We ran DFT-r2SCAN on SrI2 (Fm-3m) and found that its atomic volume is 43.3 Å³/atom. In the lab, SrI2 (Pbca) shows a volume of 41.18 Å³/atom (diffraction).

We ran r²SCANh on Ge1 Na2 O3 (C2/m) and found that its atomic volume is 10.3 Å³/atom. In the lab, Ge1 Na2 O3 (Cmc21) shows a volume of 13.78 Å³/atom (diffraction).

When ThOs2Sn (Fm-3m) is calculated with DFT-r2SCAN, the atomic volume is 19.8 Å³/atom.

We ran DFT-r2SCAN on La2ThPt3Ge3 (Amm2) and found that its atomic volume is 22.7 Å³/atom.

When Cs2KAlAs2 (cesium potassium aluminum arsenide) (Ibam) is calculated with r²SCAN+rVV10, the atomic volume is 33.6 Å³/atom.

When MnTcO3 (manganese technetium oxide) (R3c) is calculated with DFT-HSE06, the atomic volume is 10.9 Å³/atom.

We ran DFT-r2SCAN on YPd3Ga2 intermetallic (P6/mmm) and found that its atomic volume is 17.5 Å³/atom.

When monoclinic ScOF (P21/c) is calculated with r²SCAN+rVV10, the atomic volume is 11.3 Å³/atom. In the lab, it shows a volume of 11.46 Å³/atom (diffraction).

We ran DFT-PBE on KBaSb (P63/mmc) and found that its atomic volume is 39.5 Å³/atom.

When NaMn2O4 (sodium manganese oxide) (C2/m) is calculated with r²SCAN+U, the atomic volume is 10.8 Å³/atom.

We ran DFT-r2SCAN on BaRh4P4 (Cmmm) and found that its atomic volume is 21.9 Å³/atom.

When Cl4 F1 Pa1 (I4/m) is calculated with r²SCAN+rVV10, the atomic volume is 27.7 Å³/atom.

We ran DFT-r2SCAN on PtGaAl intermetallic (I4/mmm) and found that its atomic volume is 17.4 Å³/atom.

We ran r²SCAN+U on Na2CoF6 (sodium cobalt fluoride) (P4_2/mnm) and found that its atomic volume is 12.8 Å³/atom.

When ZrPtSn intermetallic (F-43m) is calculated with PBE0, the atomic volume is 21.4 Å³/atom.

We ran r²SCAN+rVV10 on Hf2TiN4 (hafnium titanium nitride) (Fd-3m) and found that its atomic volume is 12.4 Å³/atom.